PBEsol gives the (001) surface of Li2AgSn2 (I41/amd) (9.9 Å film) a surface energy of 1.09 J/m².
PBEsol predicts that Zr<sub>3</sub>RhCu<sub>2</sub> (100) (Cmmm, #65) (6.8 Å thin film) has a mean distance to the nearest neighbour of 2.698 Å, a distance between the film's outermost nuclei of 4.670 Å and a shortest distance between two atoms of 2.647 Å.
TPSS gives Zn incorporated on the Al sublattice (next to 8 Al, 1 Nb and 3 Ti) in TiNbAl<sub>6</sub> (C2/m, #12) (1 out of 18) a density of states within about 0.4 eV of the Fermi level of 0.355 states/eV per atom.
EAM (force field) gives W (tungsten) a volume of 15.8 Å³ per atom. In experiments on it, the volume is 15.85 Å³/atom (diffraction).
AM05 predicts that Sc<sub>2</sub>In<sub>2</sub>AlN<sub>5</sub> (010) (Imm2, #44) (4.6 Å thin film) has an electron affinity of 3.11 eV.
LDA predicts that Fe incorporated on the Mo sublattice in molybdenite (molybdenum disulphide) (P6<sub>3</sub>/mmc, #194) (1 out of 8) has a net spin moment of the cell of 2 μB and a largest spin moment on one atom of 1.799 μB.
rev-vdW-DF2 predicts that Cr incorporated on the Mo sublattice in WMoSe<sub>3</sub>Te (P3m1, #156) (1 out of 4) (remark: doubtful) has a lattice constant a of 3.349 Å, a lattice constant c of 13.30 Å, a mean distance from the doped site to its 6 nearest neighbours of 2.553 Å and a change in volume per atom of -0.793 %.
SevenNet-l3i5 (machine-learned potential) gives HfTiGe<sub>2</sub>O<sub>8</sub> (I-4m2, #119) a formation energy of -2.38 eV per atom.